Computed values

At the PET-MAD-S 1.6 (machine-learned potential) level, Sn substituting for Ti (Sn_Ti) (site 2 of 2) in HfTi3N4 [R-3m] (substituted fraction x = 1/12) shows a substitution energy E_sub of 6.2 eV.

At the PET-OMAD-S (machine-learned potential) level, neutral N in an interstitial position (N_i) in TaNbC2 [R-3m] (28 atoms per supercell, pure elements as reference) shows a defect formation energy of 3.6 eV.

At the PBE level, BaSrAlGa7 [Cm] shows a ΔE_f of -0.4 eV atom⁻¹.

At the PBE+D3(BJ) level, WMoO4 [P-6m2] (remark: doubtful) shows an orientationally averaged electronic relative permittivity ε_r,∞ of 9.318.

At the r2SCAN level, the (11-20) face of Y2ScGaN4 [R3m] (d_slab = 8.2 Å) shows a calculated band-gap energy of 1.1 eV.

At the r2SCAN level, the (100) face of Ga4AlAs5 [Imm2] (d_slab = 4.0 Å) shows an electron affinity (EA) of 3.6 eV.

According to HSE06@PBE, a 2D form of Ga2TeSe [P3m1] (2-layer) has a calculated direct gap E_g,dir of 1.685 eV. Measurements on GaTe0.5Se0.5 (alloy, monoclinic, C2/m) find a band gap of 1.8 eV (nanostructure, photoluminescence).

According to r2SCAN, a neutral Ta monovacancy (V_Ta) in BaSrTa2O6 [P4/mmm] (30 atoms/cell) has an average outward breathing displacement of the defect's nearest neighbours of 0.158 Å and a maximum change in position of a host atom of 0.363 Å.